DFT results

Crystal	Space group	System	Theory	Remark	Result	experiment
In₅GaAs₄Sb₂	P3m1, no. 156	-	SG4	-	volume 29.3 Å3/atom	-
Ac₂O₃	P3̄m1, no. 164	-	OFR2	doubtful	harmonic average of the effective mass of holes over crystal directions 1.390 m_0	-
MgHgSn₂P₄	I4̄, no. 82	-	PBEsol+D3	-	computed band gap 0.72 eV	-
beta-PbO	Pbcm	+2% uniaxial strain along [010]	rev-vdW-DF2	-	median photon energy of the optical transitions 4.672 eV; E(ε) − E(0) 0.485 meV per atom; longitudinal stress in uniaxial tension (+) or compression (−) 0.618 GPa	-
V₂Ni₁₂Si₇	P3̄, no. 147	-	HSE06	-	magnetic moment per atom 0.29 μ_B/atom	-
Ca₂SSe	I4̄2d, no. 122	-	r²SCAN	-	second-order elastic constant C33 41.06 GPa; second-order elastic constant C44 12.20 GPa; VRH Poisson's ratio 0.418; longitudinal wave speed c_L in a polycrystal 4.447 km s⁻¹; transverse wave speed c_T in a polycrystalline solid 1.672 km s⁻¹; θ_D from elastic constants 175.7 K	-
NiAlSn	F-43m	-	HSE06	-	volume 17.0 Å3/atom	-
ZnAs₂Te	R3m, no. 160	-0.5% biaxial strain parallel to (0001)	r²SCAN+D4	doubtful	electron effective mass m* 0.22 m_0	-
In2GaAlN4	Amm2	+1% uniaxial strain along [100], other dimensions held	HSE06	-	onset energy of strong light absorption (abs. coeff. 10/μm) 3.527 eV; optical reflectance for 589 nm light 18.81 %; n(589 nm) 2.521; 589 nm extinction coefficient 0.152; n(193 nm) 2.663; 193 nm extinction coefficient 0.856	-
chalcopyrite AgInTe₂	-	at 3 GPa	r²SCAN	-	volume 32.0 Å3/atom	AgInTe2 (I-42d) at ambient pressure: volume 33.02 Å³/atom (diffraction)
SnTiCl₆	Fm3̄m, no. 225	-	rSCAN	-	computed lowest direct band-gap energy E_dir 1.679 eV	-
ScMn2B6	Immm	spins alternating (010) planes	r²SCAN	-	volume 8.7 Å3/atom	-
V₅IrSi₂	P4̄m2, no. 115	-	PBEsol	-	ΔE_f -0.65 eV per atom	-
BaAu₂Al₂	P4/nmm, no. 129	at 2 GPa	LDA	-	mean density of states in a window of roughly ±0.2 eV centred on E_F 0.608 states/eV per atom	-
Ag₂HgGeSe₄	Pmn2₁, no. 31	-	B1WC	-	computed lowest direct band-gap energy E_dir 0.154 eV	-
Ru4NiAl5	C2/m	-	SevenNet-l3i5 (machine-learned potential)	-	volume 13.3 Å3/atom	-